DFT results

compound; symmetry; case; method; remark; result; measured
wurtzite Ga0.75Sc0.25N with La on 8.33% of the cation sites; -; stress-free, one quasi-random Ga32Sc12La4N48 cell; DFT (r2SCAN); not checked against measurements; "lattice constant a 3.346 Å; lattice constant c 5.264 Å"; -
wurtzite GaN with Ca on 25% of the cation sites and Ge on 25% of the cation sites; -; stress-free, one quasi-random Ga24Ca12Ge12N48 cell; DFT (r2SCAN); not checked against measurements; "lattice constant a 3.331 Å; lattice constant c 5.291 Å"; -
scandium-doped AlN, hexagonal BN-like polymorph with planarity enforced, 33.3% cation-site doping; -; clamped to the wurtzite phase's (0001) plane at -3% biaxial strain, one quasi-random Al32Sc16N48 cell; DFT (r2SCAN); not checked against measurements; "lattice constant a 3.166 Å; lattice constant c 4.685 Å"; -
CaRh2Ge2; I4/mmm; -; RPBE; -; "lattice constant a 4.2128 Å; lattice constant c 10.5788 Å"; -
perovskite CaTiO3 with 1 Sc_Ti and 1 Nb_Ti substitutions in 8 formula units; -; lowest arrangement found, stress-free, space group P1, pseudocubic axes a ≤ b ≤ c; DFT (PBEsol); not checked against measurements; "lattice constant a 3.824 Å; lattice constant b 3.839 Å; lattice constant c 3.847 Å; volume per formula unit 56.45 Å³; mean bond angle at the anions that join octahedra 152.0 degrees; largest deviation of a cell angle from 90° 1.4 degrees"; -
sphalerite-type GaN with 6.25% Mg occupancy of the cation sites and a compensating vacancy fraction of 2.08% on the N sites; -; stress-free, one quasi-random Ga45Mg3N47 cell; DFT (r2SCAN); not checked against measurements; lattice constant a 4.521 Å; -
polar orthorhombic (Pca21) ZrO2 with Mg on 3.12% of the cation sites and compensating vacancies on 1.56% of the O sites; -; (001) film at +3% biaxial strain, one quasi-random Zr31MgO63 cell; r2SCAN+rVV10; not checked against measurements; "lattice constant a 5.419 Å; lattice constant b 5.210 Å; lattice constant c 5.014 Å"; -
(Sc, F) co-substituted perovskite CaTiO3 (1 Sc on Ti sites and 1 F on O sites per 8 formula units); -; lowest arrangement found, stress-free, space group P1, pseudocubic axes a ≤ b ≤ c; DFT-LDA; not checked against measurements; "lattice constant a 3.773 Å; lattice constant b 3.788 Å; lattice constant c 3.798 Å; volume per formula unit 54.27 Å³; mean bond angle at the anions that join octahedra 151.6 degrees; largest deviation of a cell angle from 90° 1.5 degrees"; -
zinc blende Al0.75Sc0.25N with O on 6.25% of the anion sites and compensating vacancies on 2.08% of the cation sites; -; stress-free, one quasi-random Al35Sc12N45O3 cell; DFT-LDA; not checked against measurements; lattice constant a 4.456 Å; -
wz-AlN with a cation-site La concentration of 8.33%; -; (0001) film at -3% biaxial strain, one quasi-random Al44La4N48 cell; r2SCAN+rVV10; not checked against measurements; "lattice constant a 3.084 Å; lattice constant c 5.171 Å"; -
polar orthorhombic (Pca21) ZrO2 with Y on 6.25% of the cation sites, Ge on 3.12% of the cation sites and compensating vacancies on 1.56% of the O sites; -; stress-free, one quasi-random Zr29Y2GeO63 cell; DFT (PBEsol); not checked against measurements; "lattice constant a 5.254 Å; lattice constant b 5.068 Å; lattice constant c 5.094 Å"; -
rutile-type TiO2; -; (001) film at -2% biaxial strain, space group P42/mnm, the ideal rutile cell's axes a ≤ b; r2SCAN+rVV10; not checked against measurements; "lattice constant a 4.492 Å; lattice constant b 4.492 Å; lattice constant c 2.992 Å; volume per formula unit 30.19 Å³"; -
D022 VNi3; -; -; DFT (PBEsol); -; "lattice constant a 3.480 Å; lattice constant c 7.111 Å"; a = 3.543, c = 7.221 Å
rutile TiO2 with 2 Ti replaced by Al and 1 oxygen vacancy in a supercell of 16 formula units; -; lowest arrangement found, (100) film at -2% biaxial strain, space group Cm, the ideal rutile cell's axes; DFT (PBEsol); "not checked against measurements; the rutile cell can't hold a distortion that may lower it"; "lattice constant a 4.691 Å; lattice constant b 4.488 Å; lattice constant c 2.874 Å; volume per formula unit 30.25 Å³; largest deviation of a cell angle from 90° 1.2 degrees"; -
V3B4; Immm; axes a < b < c; DFT (r2SCAN); -; "lattice constant a 2.967 Å; lattice constant b 3.025 Å; lattice constant c 13.152 Å"; a = 2.986, b = 3.03, c = 13.18 Å (diffraction, on the paper's own axes)
gadolinium-doped Al0.83Sc0.17N, hexagonal BN-like polymorph with planarity enforced, 12.5% cation-site doping; -; stress-free, one quasi-random Al34Sc8Gd6N48 cell; DFT (PBEsol); not checked against measurements; "lattice constant a 3.461 Å; lattice constant c 4.365 Å"; -
calcium and vanadium co-doped AlN, rocksalt phase, at 25% and 12.5% of the cation sites, respectively; -; stress-free, one quasi-random Al30Ca12V6N48 cell; DFT-LDA; not checked against measurements; lattice constant a 4.283 Å; -
ZrO2 (polar orthorhombic, No. 29) doped with Sc and V on 9.38% and 9.38% of the cation sites respectively; -; stress-free, one quasi-random Zr26Sc3V3O64 cell; hybrid DFT (HSE06); not checked against measurements; "lattice constant a 5.305 Å; lattice constant b 5.023 Å; lattice constant c 5.072 Å"; -
zinc and silicon co-doped Al0.75Sc0.25N, rocksalt phase, at 8.33% and 8.33% of the cation sites, respectively; -; stress-free, one quasi-random Al28Sc12Si4Zn4N48 cell; DFT-LDA; not checked against measurements; lattice constant a 4.144 Å; -
rutile TiO2; -; (001) film strained 25% of the way to the lattice of SnO2, space group I212121, the ideal rutile cell's axes a ≤ b; r2SCAN+rVV10; "not checked against measurements; its symmetry isn't settled"; "lattice constant a 4.625 Å; lattice constant b 4.625 Å; lattice constant c 2.936 Å; volume per formula unit 31.39 Å³"; -
lutetium-doped AlN, hexagonal BN-like polymorph with planarity enforced, 33.3% cation-site doping; -; clamped to the wurtzite phase's (0001) plane at -1% biaxial strain, one quasi-random Al32Lu16N48 cell; DFT (PBEsol); not checked against measurements; "lattice constant a 3.284 Å; lattice constant c 4.727 Å"; -
random fcc Cu0.917Ti0.083 solid solution; -; -; DFT (r2SCAN); this method probably overstates the magnetism; "lattice constant a 3.621 Å; mean Cu-Cu bond length 2.554 Å; mean Cu-Ti bond length 2.594 Å; mean Ti-Ti bond length 2.742 Å"; -
anatase TiO2 with 2 In for Ti and 1 W for Ti in 8 formula units; -; lowest arrangement found, stress-free, space group P1, the ideal anatase cell's axes a ≤ b; r2SCAN+rVV10; not checked against measurements; "lattice constant a 3.837 Å; lattice constant b 3.848 Å; lattice constant c 9.966 Å; volume per formula unit 36.78 Å³; largest deviation of a cell angle from 90° 0.5 degrees"; -
w-Zn0.67Mg0.33O with 2.08% Sn and 2.08% compensating vacancies on the cation sublattice; -; stress-free, one quasi-random Zn30Mg16SnO48 cell; DFT-LDA; not checked against measurements; "lattice constant a 3.230 Å; lattice constant c 5.051 Å"; -
Ba-substituted perovskite SrTiO3 (3 Ba on Sr sites per 4 formula units); -; lowest arrangement found, (001) film at +1% biaxial strain, space group Pmm2, pseudocubic axes a ≤ b; DFT (PBEsol); "not checked against measurements; for one orientation of the dopants"; "lattice constant a 4.005 Å; lattice constant b 4.005 Å; lattice constant c 3.919 Å; volume per formula unit 62.87 Å³; mean bond angle at the anions that join octahedra 172.5 degrees"; -
YCu2Si2; I4/mmm; -; DFT (PBEsol); -; "lattice constant a 3.9312 Å; lattice constant c 9.870 Å"; -
L12 ZrRh3; Pm-3m; -; DFT (r2SCAN); -; lattice constant a 3.930 Å; a = 3.927 Å
wurtzite ZnO co-doped with Na (4.17% of cation sites) and B (4.17% of cation sites); -; stress-free, one quasi-random Zn44Na2B2O48 cell; DFT (PBEsol); not checked against measurements; "lattice constant a 3.207 Å; lattice constant c 5.186 Å"; -
polar orthorhombic (Pca21) HfO2 with Y on 6.25% of the cation sites, Si on 3.12% of the cation sites and compensating vacancies on 1.56% of the O sites; -; stress-free, one quasi-random Hf29Y2SiO63 cell; DFT (PBEsol); not checked against measurements; "lattice constant a 5.235 Å; lattice constant b 5.035 Å; lattice constant c 5.065 Å"; -
polar o-HfO2 with 18.8% of the cations replaced by Ce; -; stress-free, one quasi-random Hf26Ce6O64 cell; DFT (PBEsol); -; "lattice constant a 5.279 Å; lattice constant b 5.106 Å; lattice constant c 5.128 Å"; -
LiCa2Ge3; Pnnm; axes c < a < b; DFT (r2SCAN); -; "lattice constant a 10.707 Å; lattice constant b 11.354 Å; lattice constant c 4.407 Å"; a = 10.73, b = 11.38, c = 4.43 Å (diffraction, on the paper's own axes)
Cu2As; P4/nmm; -; DFT (PBEsol); -; "lattice constant a 3.7494 Å; lattice constant c 5.8411 Å"; a = 3.788, c = 5.942 Å (Cu2Sb type)